When MoCrB2 (I41md) is calculated with r2SCAN, the shear modulus is 208 GPa and the Young modulus is 493 GPa.

When RuKO₃ (#148) is calculated with r2SCAN, the shear modulus is 34 GPa and the Young modulus is 89 GPa.

When Zr₂BaF₁₀ (#15) is calculated with r2SCAN, the shear modulus is 16 GPa and the Young modulus is 42 GPa.

We ran r2SCAN on Mn₃Er₂Si (#166) and found that its shear modulus is 55 GPa and its Young modulus is 131 GPa.

When Ga₂Ir₄FeMn₂Zr (#123) is calculated with r2SCAN, the shear modulus is 95 GPa and the Young modulus is 245 GPa.

When cubic perovskite CuLaO₃ is calculated with r2SCAN, the shear modulus is 110 GPa and the Young modulus is 277 GPa.

When CoPdGa (Pnma) is calculated with r2SCAN, the shear modulus is 57 GPa and the Young modulus is 152 GPa.

We ran r2SCAN on cotunnite HfO2 (Pnma) and found that its shear modulus is 104 GPa and its Young modulus is 275 GPa. As measured, HfO2 (P21/c) has a shear modulus of 109.2 GPa (powder, sonic resonance at room temperature). As measured, HfO2 (monoclinic, P21/c) has a Young's modulus of 240 GPa (298 K).

We ran PBEsol on Al₆Cr₈Th₃YC₆ (#8) and found that its shear modulus is 93 GPa and its Young modulus is 228 GPa.

We ran r2SCAN on TiHfLa₃LiO₉ (#158) and found that its shear modulus is 67 GPa and its Young modulus is 166 GPa.

We ran r2SCAN+U on Pa₂Ni₃O₈ (#12) and found that its shear modulus is 40 GPa and its Young modulus is 110 GPa.

When Ir₃NiCoLa (#187) is calculated with r2SCAN, the shear modulus is 81 GPa and the Young modulus is 215 GPa.

When V2CoBeB6 (Amm2) is calculated with r2SCAN, the shear modulus is 176 GPa and the Young modulus is 434 GPa.

We ran r2SCAN on InMnTi₂ (#123) and found that its shear modulus is 52 GPa and its Young modulus is 130 GPa.

When Fe10AlB3 (Fm-3m) is calculated with r2SCAN, the shear modulus is 83 GPa and the Young modulus is 216 GPa.

We ran r2SCAN+rVV10 on HBO₂ (#19) and found that its shear modulus is 84 GPa and its Young modulus is 186 GPa.

When VNb₁₆TiCr₂O₁₄ (#123) is calculated with PBEsol, the shear modulus is 109 GPa and the Young modulus is 285 GPa.

When YFeSi (P4/nmm) is calculated with r2SCAN, the shear modulus is 59 GPa and the Young modulus is 146 GPa.

We ran r2SCAN+rVV10 on NiAs-type NiSe and found that its shear modulus is 44 GPa and its Young modulus is 115 GPa.

When TiV3N4 (Cmmm) is calculated with r2SCAN, the shear modulus is 152 GPa and the Young modulus is 386 GPa.

We ran r2SCAN+U on MnF₃ (#148) and found that its shear modulus is 28 GPa and its Young modulus is 55 GPa.

When PtCoMn₂ (#123) is calculated with r2SCAN, the shear modulus is 88 GPa and the Young modulus is 225 GPa.

We ran r2SCAN on Ir₆MnMo (#187) and found that its shear modulus is 172 GPa and its Young modulus is 439 GPa.

When IrLuBaRbO₆ (#216) is calculated with r2SCAN, the shear modulus is 88.3 GPa and the Young modulus is 221 GPa.